First-principles data

Sc3AlO6 in R-3 by AM05 -> calculated lowest direct band-gap energy E_dir 4.486 eV
hafnon (HfSiO4), +1% (100) biaxial strain by WC -> calculated lowest direct band-gap energy E_dir 5.621 eV
SrPdCl6 in R-3m by HSE06 -> calculated lowest direct band-gap energy E_dir 1.968 eV
ScInN2 in R-3m, +1.5% (0001) biaxial strain by r²SCAN -> calculated lowest direct band-gap energy E_dir 1.914 eV
Pb2Sn2Se2STe in Cm, +2% (001) biaxial strain by DD-r²SCANH -> calculated lowest direct band-gap energy E_dir 0.642 eV
Zr2N2Se in P63/mmc, -0.5% (0001) biaxial strain by HISS -> calculated lowest direct band-gap energy E_dir 3.006 eV, strain energy per atom 0.859 meV atom⁻¹, mean biaxial stress (tension positive) -1.845 GPa
tetragonal YNbO4 in I41/a by HSE06 -> calculated lowest direct band-gap energy E_dir 5.641 eV; vs measured: YNbO4 (monoclinic fergusonite, C2/c): band gap 4.55 eV (powder, UV-vis diffuse reflectance)
H4SnNCl3 in R3, 1.5 GPa by HSE06+D3 -> calculated lowest direct band-gap energy E_dir 2.252 eV
AlInN2 in P-4m2 by optB88-vdW -> calculated lowest direct band-gap energy E_dir 1.046 eV; vs measured: Al0.5In0.5N (alloy, wurtzite, P63mc): optical gap 2.56 eV (film, sputtered on sapphire, degenerate n-type 10^20-10^21 cm-3, Burstein-Moss shifted)
ZnGa2SnN4 in I-42m by LDA -> calculated lowest direct band-gap energy E_dir 0.858 eV
CuAgZnSiS4 in I-4 by GGA-PBEsol -> calculated lowest direct band-gap energy E_dir 1.086 eV
LiTaOsPb in F-43m by PBE0 -> calculated lowest direct band-gap energy E_dir 2.600 eV
Li2YAlSe2S2 in C2 by HSE06 -> calculated lowest direct band-gap energy E_dir 3.911 eV
sphalerite-type CdTe, -2% (110) biaxial strain by HSE06 -> calculated lowest direct band-gap energy E_dir 1.489 eV; vs measured: unstrained CdTe (F-43m): band gap 1.56 eV (bulk)
Cs2HfCl6 in Fm-3m by mTASK -> calculated lowest direct band-gap energy E_dir 5.879 eV; vs measured: optical gap 5.6 eV (powder, photoluminescence excitation maximum of the intrinsic 375 nm emission)
La2Tl2SSe3 in P3m1 by HSE06 -> calculated lowest direct band-gap energy E_dir 2.949 eV